Computed values

Compound  Space group  Case  Theory  Remark  Result  lab value
Na$_2$In$_2$GeSe$_6$  Cc  Al incorporated on the Ge sublattice (Al$_{\mathrm{Ge}}$), 1 in every 4 substituted  DD-RSH-CAM  -  calculated maximum gap around the Fermi energy 1.602 eV; cell spin magnetic moment 1 μB; highest spin magnetic moment among all atomic sites 0.295 μB  undoped Na2In2GeSe6 (monoclinic, Cc): band gap 2.47 eV
Ca2SnTe3  Immm  -  DFT-HSE06  -  calculated maximum gap around the Fermi energy 1.535 eV; calculated electronic gap between occupied and empty levels 1.535 eV  -
Ge$_7$S$_2$Se$_3$Te$_2$  Cm  neutral S vacancy (V$_{\mathrm{S}}$) (site 2 of 2), calculated in a cell of 42 atoms  B3LYP+SOC  -  calculated maximum gap around the Fermi energy 0.587 eV; calculated electronic gap between occupied and empty levels 0.587 eV  -
MgHgZn$_2$Te$_4$  R3m  -  DFT-HSE06  -  calculated maximum gap around the Fermi energy 1.336 eV; calculated electronic gap between occupied and empty levels 1.336 eV  -
Sb$_4$STe$_5$  -  P incorporated on the Te sublattice (P$_{\mathrm{Te}}$) (site 3 of 3) in a sheet, 1 in every 10 substituted  HISS  -  calculated maximum gap around the Fermi energy 0.669 eV; calculated electronic gap between occupied and empty levels 0.000 eV  -
Hf$_2$ZrS$_4$Se$_2$  P$\bar{3}$m1  neutral Se vacancy (V$_{\mathrm{Se}}$), calculated in a cell of 36 atoms  M05-2X  doubtful: the moment doesn't fit the electron count, so bands are partly filled on this k-mesh  calculated maximum gap around the Fermi energy 0.543 eV; calculated electronic gap between occupied and empty levels 0.000 eV; cell spin magnetic moment 1.5 μB; highest spin magnetic moment among all atomic sites 0.206 μB  -
Mg$_4$SSe$_3$  Pmn2$_1$  Cl incorporated on the S sublattice (Cl$_{\mathrm{S}}$), 1 in every 4 substituted  DFT-HSE06  -  calculated maximum gap around the Fermi energy 3.556 eV; calculated electronic gap between occupied and empty levels 0.000 eV  -
Bi2GeO5  Cm  -  HISS  -  calculated maximum gap around the Fermi energy 3.570 eV; calculated electronic gap between occupied and empty levels 3.570 eV  Bi2GeO5 (orthorhombic, Cmc21): optical gap 3.35 eV (powder, nanostructure, from absorption edge near 370 nm, nanosheet microflowers, UV-vis diffuse reflectance)
silver aluminum telluride  I$\bar{4}$2d  Hg incorporated on the Ag sublattice (Hg$_{\mathrm{Ag}}$), 1 in every 8 substituted  DFT-HSE06  doubtful  calculated maximum gap around the Fermi energy 1.242 eV; cell spin magnetic moment 0.500 μB; highest spin magnetic moment among all atomic sites 0.148 μB  undoped AgAlTe2 (chalcopyrite, I-42d): band gap 2.2 eV
BaLu$_2$O$_4$  Fd$\bar{3}$m  Hf incorporated on the Lu sublattice (Hf$_{\mathrm{Lu}}$), 25% Hf doping  DFT-PBEsol  -  calculated maximum gap around the Fermi energy 2.755 eV; calculated electronic gap between occupied and empty levels 0.000 eV  -
AlGeP  P3m1  Sn incorporated on the Ge sublattice (Sn$_{\mathrm{Ge}}$) (next to 1 Al and 3 Ge), 1 in every 8 substituted  DFT-HSE06  -  calculated maximum gap around the Fermi energy 1.024 eV; calculated electronic gap between occupied and empty levels 1.024 eV  -
Ag$_2$B$_2$MnO$_6$  R$\bar{3}$  Ge incorporated on the B sublattice (Ge$_{\mathrm{B}}$), 1 in every 8 substituted  DFT-HSE06  -  calculated maximum gap around the Fermi energy 2.388 eV; calculated electronic gap between occupied and empty levels 2.388 eV; cell spin magnetic moment 13 μB; highest spin magnetic moment among all atomic sites 3.803 μB  -
Sr2ZnTeO6  C2/m  Ag substituting for Zn, 1 in 4  HISS  doubtful  calculated maximum gap around the Fermi energy 2.801 eV  undoped Sr2ZnTeO6 (C2/m): band gap 4.14 eV (powder, 298 K, diffuse reflectance)
Al2PAs  P1  Si substituting for As (site 4 of 4), 1 in 8  DFT-HSE06  -  calculated maximum gap around the Fermi energy 1.705 eV; calculated electronic gap between occupied and empty levels 0.000 eV  -
chalcopyrite MgSiP2  I-42d  Co substituting for Mg, 1 in 16  DFT-PBEsol  -  calculated maximum gap around the Fermi energy 0.348 eV; calculated electronic gap between occupied and empty levels 0.348 eV  undoped MgSiP2 (chalcopyrite, I-42d): band gap 2.34 eV (UV-vis-NIR transmittance)
alpha-triphosphorus pentanitride  C2/c  -  DFT-HSE06  -  calculated maximum gap around the Fermi energy 5.087 eV; calculated electronic gap between occupied and empty levels 5.087 eV  P3N5 (amorphous): optical gap 5.1 eV (film, approximate value)
tantalum pentoxide  Cmmm  Pd incorporated on the Ta sublattice (Pd$_{\mathrm{Ta}}$), 1 in every 8 substituted  CAM-B3LYP  doubtful  calculated maximum gap around the Fermi energy 3.012 eV  undoped Ta2O5 (phase not stated): band gap 3.9 eV
arsenic trisulfide  Pnma  -  HSE06+D3(BJ)  -  calculated maximum gap around the Fermi energy 1.801 eV; calculated electronic gap between occupied and empty levels 1.801 eV  As2S3 (amorphous): optical gap 2.35 eV
Sc$_2$Ga$_3$AlN$_6$  C2/m  -  DFT-r2SCAN  -  calculated maximum gap around the Fermi energy 2.124 eV; calculated electronic gap between occupied and empty levels 2.124 eV  -
InGa$_2$PAs$_2$  P3m1  neutral Ga interstitial (Ga$_{\mathrm{i}}$), calculated in a cell of 36 atoms  r2SCAN+D4  -  calculated maximum gap around the Fermi energy 0.387 eV; calculated electronic gap between occupied and empty levels 0.000 eV  -
AgBi$_2$O$_3$F  P2$_1$/m  neutral O vacancy (V$_{\mathrm{O}}$) (next to 3 Bi), calculated in a cell of 28 atoms  DFT-r2SCAN  -  calculated maximum gap around the Fermi energy 1.120 eV; calculated electronic gap between occupied and empty levels 1.120 eV  -
palmierite-type Ba$_3$Nb$_2$O$_8$  -  Br incorporated on the O sublattice (Br$_{\mathrm{O}}$) (2-fold site), 1 in every 16 substituted  DFT-HSE06  -  calculated maximum gap around the Fermi energy 4.508 eV; calculated electronic gap between occupied and empty levels 0.846 eV; cell spin magnetic moment 1 μB; highest spin magnetic moment among all atomic sites 0.665 μB  -
Cs$_2$CaCd$_2$S$_4$  C2/m  neutral S vacancy (V$_{\mathrm{S}}$) (3-fold site), calculated in a cell of 36 atoms  DFT-HSE06  -  calculated maximum gap around the Fermi energy 2.504 eV; calculated electronic gap between occupied and empty levels 2.504 eV  -
β-aluminum titanate  -  -  DD-r2SCANH  -  calculated maximum gap around the Fermi energy 6.038 eV; calculated electronic gap between occupied and empty levels 6.038 eV  -